Simulation summary

Within MS-B86bl, a neutral Sc vacancy (site 3 of 3) in Sc4TeSe3 (space group Pmmm) (32-atom cell) is found to have a mean density of states in a window of roughly ±0.4 eV centred on EF of 0.577 states/eV per atom.

In the lab, InSb (F-43m) shows a = 6.479 Å (sphalerite, 298 K). indium antimonide (InSb) was studied in r2SCAN, where its unit-cell edge length a equals 6.555 Å.

A neutral Au antisite on the In site (site 4 of 4) in orthorhombic Sn2In6Ag3Au5 (space group Pmm2) (32-atom cell, from the pure elements) was studied in LDA (remark: doubtful: it includes the strain energy of another functional's geometry), where its formation energy E_f equals 0.90 eV.

Within PBEsol, orthorhombic Rh2AgSc3Ge3 (space group Amm2) is found to have a mean density of states in a window of roughly ±0.4 eV centred on EF of 0.529 states/eV per atom, a shear modulus (VRH average) of 66.89 GPa, a Hill-averaged Young's modulus of 172.7 GPa, a polycrystalline Poisson's ratio ν (Hill average) of 0.291, an aggregate compressional wave velocity VP of 5.546 km/s and a transverse sound velocity vt of the polycrystalline aggregate of 3.010 km/s.

Within SevenNet-0 (machine-learned potential), In2Ga2N3As (space group P3m1) is found to have a formation energy per atom of -0.03 eV atom⁻¹.

Within PBEsol, substitutional Cu on the Mg site (site 2 of 2) in monoclinic HgMgS2 (space group Cm) (1 in 8) (remark: doubtful: the moment doesn't fit the electron count, so bands are partly filled on this k-mesh) is found to have a net spin magnetisation per cell of 0.776 Bohr magnetons and a largest atomic spin magnetic moment of 0.244 Bohr magnetons.

Within PET-OMat-S (machine-learned potential), monoclinic Ag4AuPd (space group C2/m) is found to have a shear modulus (VRH average) of 29.19 GPa, a Hill-averaged Young's modulus of 80.08 GPa, a polycrystalline Poisson's ratio ν (Hill average) of 0.372, an aggregate compressional wave velocity VP of 3.489 km/s, a transverse sound velocity vt of the polycrystalline aggregate of 1.576 km/s and a Debye characteristic temperature from elastic data of 204.6 K.

Within PET-MAD-S 1.6 (machine-learned potential), a neutral Se antisite on the S site in tetragonal HgCd2S2Se (space group I-4m2) (30-atom cell, from the pure elements) is found to have a formation energy E_f of 0.05 eV.

Within HSE06, a (11-20)-oriented surface of rhombohedral BiLi2RbCl6 (space group R-3) (6.6 Å film) (remark: doubtful: the cells may differ in a second way, such as a distortion that only some of them made, so their differences needn't come from the stated change) is found to have a calculated smallest direct gap of 4.728 eV.

Within HSE06+D3(BJ), a sheet of Hf3TaSe8 (space group P2/m) (1 layer) is found to have a vacuum work function of 5.02 eV.

Within PBEsol, a neutral Ni vacancy in Ni2Al9 (space group P21/c) (44-atom cell, Al-rich) is found to have a formation energy E_f of 0.60 eV.

Substitutional Cl on the C site (site 2 of 3) in orthorhombic Nb8C3N5 (space group Amm2) (1 in 6) was studied in HSE06, where its mean density of states in a window of roughly ±0.4 eV centred on EF equals 0.278 states/eV per atom.

Substitutional Si on the Bi site in tetragonal BiZnSrF (space group P4/nmm) (1 in 8) was studied in PBEsol, where its substitution energy equals 0.16 eV.

Ca2BiSbSe4F2 (space group Imma) was studied in r2SCAN+D3(BJ), where its mass per unit volume equals 5.534 g cm⁻³, its mean distance to the closest neighbouring atom equals 2.561 Å, its unit-cell edge length a equals 5.661 Å, its b equals 5.665 Å, its c-axis length equals 28.62 Å and its average distance between Bi and its 5 nearest neighbours equals 2.829 Å.

Within PBEsol, a neutral C monovacancy (next to 6 Ta) in trigonal Ta3HfC2As2 (space group P3m1) (32-atom cell) is found to have a mean density of states in a window of roughly ±0.4 eV centred on EF of 0.321 states/eV per atom.

Ge substituting for Pt in L12 CrPt3 (space group Pm-3m) (8.33% Ge) was studied in PBEsol+DMFT, where its maximum PM-phase persistent d-shell moment equals 3.456 Bohr magnetons and its maximum equal-time d-shell moment equals 3.712 Bohr magnetons.

Within r2SCAN, the (11-20) surface of Pb3Sn2STe4 (space group R3m) (8.9 Å film) is found to have a calculated smallest direct gap of 1.212 eV.

Within r2SCAN+D3(BJ)-ATM+SOC, substitutional In on the Ge site in monoclinic Mg2Ge2PAs3 (space group C2) (1 in 8) (remark: doubtful: it includes the strain energy of another functional's geometry) is found to have a substitution energy of 0.44 eV.

Measurements on bulk Hf2SSe3 (alloy, P-3m1) find a band gap of 1.35 eV (300 K, optical absorption edge). A sheet of Hf2SSe3 (space group P2/m) (2 layers) was studied in HSE06+D3, where its calculated smallest direct gap equals 1.357 eV and its harmonic mean of the directional hole effective masses equals 0.202 m₀.

tetragonal AuKSeS (space group I4/m) was studied in HSE06, where its formation energy per atom equals -0.62 eV atom⁻¹.

A (110)-oriented surface of tetragonal CuAu2Sc3 (space group P4/mmm) (4.7 Å film) was studied in BLYP, where its vacuum work function equals 2.67 eV.

Within LDA, monoclinic Mo3Se2S2Te2 (space group Cm) is found to have a formation energy per atom of -0.66 eV atom⁻¹.

A neutral S interstitial in trigonal W3TaS7Te (space group P3m1) (36-atom cell, from the pure elements) was studied in r2SCAN+SOC (remark: doubtful: it includes the strain energy of another functional's geometry), where its formation energy E_f equals 0.19 eV.

Within r2SCAN+SOC, a (110)-oriented surface of tetragonal CuPdHf (space group P4/mmm) (4.7 Å film) is found to have a vacuum work function of 4.19 eV.